With SevenNet-l3i5 (machine-learned potential), we obtain for MgLuZn (P-62m) a volume per atom of 22 Å³/atom. Calculations on Nb2Se5 (C2/m) with r2SCAN yield a volume per atom of 34 Å³/atom. Calculations on Sn3Si4C3 (No. 160) (under biaxial strain of +1% in the (0001) plane) with PET-OMat-S (machine-learned potential) yield a volume per atom of 18 Å³/atom. Calculations on Ga5PBi3Sb (No. 160) with r2SCAN yield a volume per atom of 29 Å³/atom. In experiments on unstrained AuAl2 (Fm-3m), the volume is 18.00 Å³/atom (diffraction). With LDA, we obtain for fluorite-type AuAl2 (under biaxial strain of +2.4% in the (001) plane) a volume per atom of 18 Å³/atom. With LDA, we obtain for ZrTiMo2S8 (No. 8) a volume per atom of 18 Å³/atom. Calculations on NaCeS2 (No. 166) with PBEsol yield a volume per atom of 24 Å³/atom. Calculations on FrNa2TaO4 (No. 121) with MS1 yield a volume per atom of 19 Å³/atom. As measured, unstrained TiO2 (I41/amd) has a volume of 11.37 Å³/atom (298 K, diffraction). Calculations on anatase TiO2 (No. 141) (-0.8% [001] uniaxial strain) with r2SCAN yield a volume per atom of 11 Å³/atom. Calculations on Nb5Cr (No. 65) with HSE06 yield a volume per atom of 17 Å³/atom. Experimentally, unstrained PtSe2 (P-3m1) has a volume of 20.18 Å³/atom (diffraction). Calculations on 1T-PtSe2 (No. 164) (+1.5% [11-20] uniaxial strain) with rVV10 yield a volume per atom of 22 Å³/atom. With PET-OMAD-S+D3(BJ) (machine-learned potential), we obtain for BaMgZrSe4 (No. 125) a volume per atom of 29 Å³/atom. With HISS, we obtain for delafossite PdCoO2 (+1.5% [1-100] uniaxial strain) a volume per atom of 10 Å³/atom. With PET-OMat-S (machine-learned potential), we obtain for SrLaAuSTe2 (No. 63) (under biaxial strain of +1.6% in the (001) plane) a volume per atom of 30 Å³/atom. With PET-MAD-S 1.6+D3(BJ) (machine-learned potential), we obtain for SiC2N4 (No. 224) a volume per atom of 21 Å³/atom. With r2SCAN, we obtain for TlAsF6 (No. 148) (under biaxial strain of +1.5% in the (11-20) plane) a volume per atom of 15 Å³/atom.